DFT results

Crystal & Space group & System & Theory & Remark & Calculated band gap [eV] & experiment \\
\hline
Mg2GeSiO6 & R3 & -1.2% biaxial strain in the (0001) plane & PBE+D3(BJ) & - & 4.9 & - \\
Sc$_4$InN$_5$ & #166 & - & GGA-PBEsol & - & 0.4 & - \\
chalcopyrite CuInS2 & I-42d & - & LAK & - & 0.7 & band gap 1.55 eV (chalcopyrite, direct) \\
SrCaAl$_2$O$_6$ & #123 & under 3 GPa pressure & GGA-PBE & - & 0.0 & - \\
CaPt$_2$Al$_9$ & #191 & -2% biaxial strain parallel to (0001) & GGA-PBE & - & 0.0 & - \\
PTeAsSe$_2$ & - & nanosheet, uniaxially strained in-plane by +3%, normal to a shortest lattice vector & PW91 & doubtful: so small a gap may close between the k-points & 0.1 & - \\
SrAl2ZrO6 & R32 & at 12 GPa & HSE06@PBE & - & 5.6 & - \\
Si4C3Ge & Cm & +3.6% shear strain between [100] and [010] & GGA-PBEsol & - & 0.0 & - \\
LiGePO$_5$ & #62 & - & DFT-LDA & - & 3.6 & - \\
TiTa$_8$AlC$_6$ & #187 & - & PW91 & - & 0.0 & - \\
copper(I) tetrachloroaluminate (CuAlCl$_4$) & #112 & +1.5% shear deformation between [001] and [110] & HSE06 hybrid DFT & - & 4.5 & unstrained CuAlCl4 (P-42c): optical gap 4.39 eV (powder, diffuse reflectance) \\
Li$_2$NiH$_4$ & #139 & fixed Li$_2$PdH$_4$ cell & GW (G0W0@PBE) & - & 1.6 & - \\
Y3TlZnP4 & P-43m & +1.6% uniaxial strain along [111] & DFT-LDA & - & 1.0 & - \\
InAl$_2$GaPAs$_3$ & #6 & - & HSE06@PBE & - & 1.8 & - \\
SnW$_2$MoS$_8$ & #156 & -3% axial strain in the [11-20] direction & PBE+D3(BJ) & - & 0.0 & - \\
In$_2$TeSe & #8 & - & PBE0@PBE & - & 1.3 & - \\